{"formula": "KCo2Se2", "sg": "No. 139", "xc": "PW91", "net magnetization [Bohr magnetons per atom]": 0.4}
{"formula": "neodymium oxide chloride (NdOCl)", "sg": "No. 67", "case": "lattice fixed to that of NdOBr", "xc": "HSE", "net magnetization [Bohr magnetons per atom]": 0.0}
{"formula": "CrFeCuGa", "sg": "P4mm", "case": "at 4 GPa", "xc": "GGA-PBE", "net magnetization [Bohr magnetons per atom]": 0.0}
{"formula": "FeCo2Ga", "sg": "Cmmm", "case": "+3% biaxial strain in the (001) plane", "xc": "GGA-PBEsol", "net magnetization [Bohr magnetons per atom]": 1.3, "experiment": "unstrained FeCo2Ga (Fm-3m): saturation moment per atom 1.292 μB"}
{"formula": "Mn2BiP2", "sg": "No. 194", "xc": "DFT-LDA", "net magnetization [Bohr magnetons per atom]": 0.9}
{"formula": "Mn3FeP4", "sg": "No. 6", "xc": "GGA-PBE", "net magnetization [Bohr magnetons per atom]": 0.6}
{"formula": "MoSn2S6", "sg": "C2/m", "xc": "optB88-vdW", "net magnetization [Bohr magnetons per atom]": 0.1}
{"formula": "Fe2AgCo", "sg": "Cmmm", "xc": "GGA-PBE", "net magnetization [Bohr magnetons per atom]": 1.8}
{"formula": "L10 NiFe", "sg": "P4/mmm", "xc": "r²SCAN", "net magnetization [Bohr magnetons per atom]": 1.8, "experiment": "Fe0.5Ni0.5 (alloy, Fm-3m): saturation moment per atom 1.65 μB (magnetisation)"}
{"formula": "CoCu", "sg": "P-6m2", "case": "+2% uniaxial strain along [11-20]", "xc": "DFT-LDA", "net magnetization [Bohr magnetons per atom]": 0.8}
{"formula": "L10 NiPt", "sg": "P4/mmm", "xc": "GGA-PBEsol", "net magnetization [Bohr magnetons per atom]": 0.5, "experiment": "Ni0.5Pt0.5 (alloy, Fm-3m): saturation moment per atom 0.22 μB (average moment per atom)"}
{"formula": "EuMnSi2O6", "sg": "No. 15", "xc": "PBE+U", "net magnetization [Bohr magnetons per atom]": 0.0}